With DFT-HSE06, we obtain for N substituting for O in MoOBr4 in I4 (1 in 5) a calculated widest DOS gap near the Fermi level E$_F$ of 1.163 eV and a calculated gap between the highest occupied and lowest unoccupied levels of 0.000 eV.
With DFT-HSE06, we obtain for Na2AgCl3 in C2/m a calculated widest DOS gap near the Fermi level E$_F$ of 4.002 eV and a calculated gap between the highest occupied and lowest unoccupied levels of 4.002 eV.
With DFT-HSE06, we obtain for Ru replacing Pb (Ru$_{\mathrm{Pb}}$) in galena (PbS) in Fm-3m, no. 225 (1/16 substitution) (remark: doubtful) a calculated widest DOS gap near the Fermi level E$_F$ of 0.529 eV. Experiment gives undoped PbS (cubic, Fm-3m) a band gap of 0.41 eV (298 K).
With DFT-HSE06, we obtain for Mn substituting for Hf in cubic Hf3N4 in I-43d (8.33% Mn) (remark: doubtful: the moment doesn't fit the electron count, so bands are partly filled on this k-mesh) a calculated widest DOS gap near the Fermi level E$_F$ of 0.627 eV, a calculated gap between the highest occupied and lowest unoccupied levels of 0.000 eV, a net magnetic moment of the simulation cell (spin only) of 3.75 μB and a maximum atom-resolved spin moment of 3.752 μB. As measured, undoped Hf3N4 (I-43d) has a band gap of 1.8 eV (at an unstated temperature, by x-ray absorption and emission).
Calculations on S replacing I (S$_{\mathrm{I}}$) in trigonal ThPbI$_6$ in P-31c, no. 163 (1/24 substitution) with DFT-HSE06 yield a calculated widest DOS gap near the Fermi level E$_F$ of 2.853 eV and a calculated gap between the highest occupied and lowest unoccupied levels of 0.000 eV.
With HLE16, we obtain for a neutral As self-interstitial (As$_{\mathrm{i}}$) in monoclinic RbNaPtAs$_2$ in C2/c, no. 15 (30 atoms/cell) a calculated widest DOS gap near the Fermi level E$_F$ of 0.493 eV and a calculated gap between the highest occupied and lowest unoccupied levels of 0.000 eV.
With DFT-r2SCAN, we obtain for 2H beta-GaSe a calculated widest DOS gap near the Fermi level E$_F$ of 1.517 eV and a calculated gap between the highest occupied and lowest unoccupied levels of 1.517 eV. In experiments on it, the band gap is 2.09 eV (hexagonal).
With TASK, we obtain for Bi replacing Sb (Bi$_{\mathrm{Sb}}$) in trigonal In$_2$Al$_2$As$_3$Sb in P3m1, no. 156 (1/4 substitution) a calculated widest DOS gap near the Fermi level E$_F$ of 1.033 eV and a calculated gap between the highest occupied and lowest unoccupied levels of 1.033 eV.
Calculations on rhombohedral YSc$_2$In$_2$N$_5$ in R3m, no. 160 with DFT-PBEsol yield a calculated widest DOS gap near the Fermi level E$_F$ of 0.659 eV and a calculated gap between the highest occupied and lowest unoccupied levels of 0.659 eV.
Calculations on a neutral Gd vacancy (5-fold site) in Gd2Cl3 in C2/m (30-atom cell) with CAM-B3LYP yield a calculated widest DOS gap near the Fermi level E$_F$ of 3.078 eV, a calculated gap between the highest occupied and lowest unoccupied levels of 3.078 eV, a net magnetic moment of the simulation cell (spin only) of 80 μB and a maximum atom-resolved spin moment of 7.140 μB. In experiments on undoped Gd2Cl3 (C2/m), the band gap is 0.85 eV (from slope of log resistivity vs 1/T, resistivity versus temperature).
With PBEsol+D3(BJ), we obtain for I replacing S (I$_{\mathrm{S}}$) (site 2 of 3) in rhombohedral Sb$_4$S$_3$SeTe$_2$ in R3m, no. 160 (doped with 8.33% iodine) a calculated widest DOS gap near the Fermi level E$_F$ of 0.331 eV and a calculated gap between the highest occupied and lowest unoccupied levels of 0.000 eV.
Calculations on cubic ZrV$_2$O$_7$ in Pa-3, no. 205 with DFT-HSE06 yield a calculated widest DOS gap near the Fermi level E$_F$ of 4.054 eV and a calculated gap between the highest occupied and lowest unoccupied levels of 4.054 eV. Experiment gives it an optical gap of 2.05 eV (ceramic, 298 K, UV-vis absorption).
With DFT-HSE06, we obtain for trigonal Sc$_2$GaAl$_3$N$_6$ in P3m1, no. 156 a calculated widest DOS gap near the Fermi level E$_F$ of 2.221 eV and a calculated gap between the highest occupied and lowest unoccupied levels of 2.221 eV.
With r2SCAN+rVV10, we obtain for W replacing Ti (W$_{\mathrm{Ti}}$) in ramsdellite TiO$_2$ in Pnma, no. 62 (1/8 substitution) a calculated widest DOS gap near the Fermi level E$_F$ of 2.594 eV and a calculated gap between the highest occupied and lowest unoccupied levels of 0.000 eV. Experimentally, TiO2 (TiO2(B)) has a band gap of 3.0 eV (n-type).
Calculations on Lu replacing Sc (Lu$_{\mathrm{Sc}}$) in triclinic BaScTe$_3$ in P-1, no. 2 (1/6 substitution) with DFT-HSE06 (remark: doubtful: it relaxed to a cell whose proportions differ from the given one's by over 8%) yield a calculated widest DOS gap near the Fermi level E$_F$ of 1.943 eV and a calculated gap between the highest occupied and lowest unoccupied levels of 1.943 eV.
With DFT-r2SCAN, we obtain for Ta replacing Ca (Ta$_{\mathrm{Ca}}$) in monoclinic CaV$_2$O$_6$ in C2/m, no. 12 (doped with 16.7% tantalum) a calculated widest DOS gap near the Fermi level E$_F$ of 2.328 eV and a calculated gap between the highest occupied and lowest unoccupied levels of 0.383 eV.
With N12-SX, we obtain for a neutral Ga-on-In antisite in In2Ga6As3Sb5 in Fmm2 (32-atom cell) a calculated widest DOS gap near the Fermi level E$_F$ of 0.496 eV and a calculated gap between the highest occupied and lowest unoccupied levels of 0.496 eV.
With DFT-HSE06, we obtain for the neutral F vacancy (V$_{\mathrm{F}}$) (next to 2 Cu) in triclinic CuHgF$_5$ in P-1, no. 2 (28 atoms/cell) (remark: doubtful) a calculated widest DOS gap near the Fermi level E$_F$ of 1.740 eV.
Calculations on Cl replacing O (Cl$_{\mathrm{O}}$) (6-fold site) in tetragonal BaLa$_2$PdO$_5$ in P4/mbm, no. 127 (1/20 substitution) with DFT-HSE06 yield a calculated widest DOS gap near the Fermi level E$_F$ of 2.316 eV, a calculated gap between the highest occupied and lowest unoccupied levels of 2.316 eV, a net magnetic moment of the simulation cell (spin only) of 1 μB and a maximum atom-resolved spin moment of 0.677 μB.
Calculations on Br replacing Se (Br$_{\mathrm{Se}}$) (site 4 of 4) in hexagonal AlSe in P6$_3$mc, no. 186 (1/24 substitution) with BEEF-vdW yield a calculated widest DOS gap near the Fermi level E$_F$ of 1.028 eV and a calculated gap between the highest occupied and lowest unoccupied levels of 0.000 eV.
With HSEsol, we obtain for Au replacing Hg (Au$_{\mathrm{Hg}}$) in monoclinic HgGa$_2$S$_2$Se$_2$ in C2, no. 5 (1/5 substitution) a calculated widest DOS gap near the Fermi level E$_F$ of 1.037 eV, a calculated gap between the highest occupied and lowest unoccupied levels of 0.481 eV, a net magnetic moment of the simulation cell (spin only) of 1 μB and a maximum atom-resolved spin moment of 0.261 μB.
With HSEsol, we obtain for Mg5CrSi6O18 in Ima2 (far pair) a calculated widest DOS gap near the Fermi level E$_F$ of 3.714 eV, a calculated gap between the highest occupied and lowest unoccupied levels of 3.714 eV, a net magnetic moment of the simulation cell (spin only) of 8 μB and a maximum atom-resolved spin moment of 3.316 μB.
Calculations on KGeF3 in P21/m with DFT-HSE06 yield a calculated widest DOS gap near the Fermi level E$_F$ of 4.598 eV and a calculated gap between the highest occupied and lowest unoccupied levels of 4.598 eV.
Calculations on Ga substituting for Si in Cu2FeSiS4 in Pmn21 (1 in 4) with DFT-HSE06 yield a calculated widest DOS gap near the Fermi level E$_F$ of 1.825 eV, a calculated gap between the highest occupied and lowest unoccupied levels of 0.000 eV, a net magnetic moment of the simulation cell (spin only) of 15 μB and a maximum atom-resolved spin moment of 3.495 μB.
Calculations on a neutral Se self-interstitial (Se$_{\mathrm{i}}$) in triclinic Cd$_3$Zn$_3$S$_4$Se$_2$ in P1, no. 1 (36 atoms/cell) with DFT-HSE06 yield a calculated widest DOS gap near the Fermi level E$_F$ of 1.962 eV and a calculated gap between the highest occupied and lowest unoccupied levels of 1.962 eV.
Calculations on monoclinic SnGeTe$_2$ in Pm, no. 6 with sX-LDA yield a calculated widest DOS gap near the Fermi level E$_F$ of 0.285 eV and a calculated gap between the highest occupied and lowest unoccupied levels of 0.285 eV.
Calculations on Cu2ZnSiS4 in Pmn21 with AM05 yield a calculated widest DOS gap near the Fermi level E$_F$ of 1.368 eV and a calculated gap between the highest occupied and lowest unoccupied levels of 1.368 eV. Measurements on Cu2ZnSiS4 (Pmn21) find a band gap of 3.25 eV (orthorhombic, wurtzite-derived).
With DFT (LDA), we obtain for Cu replacing Cd (Cu$_{\mathrm{Cd}}$) (site 1 of 2) in orthorhombic MgCd$_3$Te$_4$ in Amm2, no. 38 (1/12 substitution) a calculated widest DOS gap near the Fermi level E$_F$ of 0.710 eV and a calculated gap between the highest occupied and lowest unoccupied levels of 0.000 eV.
Calculations on KLiCd3O4 in Cm with HSEsol+SOC yield a calculated widest DOS gap near the Fermi level E$_F$ of 2.019 eV and a calculated gap between the highest occupied and lowest unoccupied levels of 2.019 eV.
With optB88-vdW, we obtain for Ca replacing Ba (Ca$_{\mathrm{Ba}}$) in rhombohedral Ba$_3$W$_2$O$_9$ in R-3c, no. 167 (1/6 substitution) a calculated widest DOS gap near the Fermi level E$_F$ of 3.572 eV and a calculated gap between the highest occupied and lowest unoccupied levels of 3.572 eV.
Calculations on a neutral O self-interstitial (O$_{\mathrm{i}}$) in monoclinic HfSn$_3$O$_8$ in Cm, no. 8 (36 atoms/cell) with GW (G0W0@HSE06) yield a calculated widest DOS gap near the Fermi level E$_F$ of 4.853 eV and a calculated gap between the highest occupied and lowest unoccupied levels of 4.853 eV.
With DFT-r2SCAN, we obtain for Hf replacing Nb (Hf$_{\mathrm{Nb}}$) in rhombohedral Mg$_2$ScNbO$_6$ in R3, no. 146 (1/4 substitution) a calculated widest DOS gap near the Fermi level E$_F$ of 4.214 eV and a calculated gap between the highest occupied and lowest unoccupied levels of 0.000 eV.